A15 Ta3Au | MACE-MPA-0 (machine-learned potential) | atomic volume 17.4 Å^3/atom [observed: volume = 17.78 Å³/atom (diffraction)]
Ta2MoN3 (R32) | DFT-PBEsol | electronic density of states near the Fermi level (within about 0.2 eV) 0.384 states/eV per atom
ordered In0.25Ga0.75N (P3m1) | DFT-HSE06 | calculated smallest direct gap 1.883 eV [observed: In0.25Ga0.75N (alloy, wurtzite, P63mc): band gap = 2.71 eV (film, spectroscopic ellipsometry)]
NaLi3B2F10 (C2/m), +0.5% (001) biaxial strain | DFT-HSE06 (remark: doubtful: two programs disagree under PBEsol) | c 5.566 angstrom
K2AsBr5 (C2), in the K2SbBr5 lattice | DFT-PBEsol | one-third of the trace of the high-frequency dielectric tensor 3.034 | long-wavelength index of refraction (isotropic average) 1.742
LiNb3O8 (Cm), under 4 GPa | DFT-HSE06 | calculated smallest direct gap 3.986 eV [observed: LiNb3O8 (P21/c) at ambient pressure: band gap = 3.89 eV (powder, optical absorption edge)]
Sn4Ge3Pb3 (R3m) | MS2 | electronic density of states near the Fermi level (within about 0.4 eV) 0.165 states/eV per atom
W3MoS2Se6 (P3m1), +1.5% biaxial strain in the (0001) plane, other dimensions held | GFN1-xTB (tight binding) (remark: doubtful: it relaxed to a cell whose proportions differ from the given one's by over 8%) | wavenumber of the lowest-lying optical phonon at the Brillouin zone centre (negative if imaginary) 13.88 cm-1
orthorhombic LaGaO3 (Pnma) | DD-RSH-CAM | calculated electronic band gap 6.77 eV [observed: band gap = 4.4 eV (orthorhombic perovskite)]
tetragonal scheelite BiVO4 (I41/a) | DFT-PBEsol (remark: without LO-TO splitting) | ω_max(Γ) 809 cm-1 [observed: BiVO4 (monoclinic, C2/c): highest zone-centre phonon = 825 cm⁻¹ (powder, Raman spectroscopy)]
TaCo2B2 (I4/mmm), -0.75% biaxial strain in the (110) plane | DFT-r2SCAN | electronic density of states near the Fermi level (within about 0.2 eV) 0.481 states/eV per atom | energy difference ΔE with respect to the unstrained lattice 2.397 meV/atom | average in-plane normal stress (+ tensile, − compressive) -5.528 GPa
CaMgO2 (Pmmn), +2.4% (001) biaxial strain, out-of-plane dimension fixed | PET-MAD-S 1.6 (machine-learned potential) | energy difference ΔE with respect to the unstrained lattice 12.45 meV/atom | average in-plane normal stress (+ tensile, − compressive) 6.836 GPa